HSE run on GeHfO4 (I4_1/a), (110)-plane biaxial strain: +2.4% finished: calculated minimum vertical band gap = 5.996 eV, median energy of optical transitions = 11.23 eV
HSE run on In2B2P3As (P3m1) finished: lowest zone-center optical phonon frequency (negative if imaginary) = -32.94 1/cm
GGA-PBEsol run on SSeU (Pnma), +1% strain applied along the [100] axis finished: magnetic moment = 0.66 μ_B/atom; vs experiment: SSeU (Pnma): net moment 0.363 μB/atom (at 2 K, by SQUID magnetometry, on a single crystal)
HSE run on CoIn2TiO6 (R3), +0.75% biaxial strain in the (0001) plane finished: max. atomic spin moment ms = 2.708 μB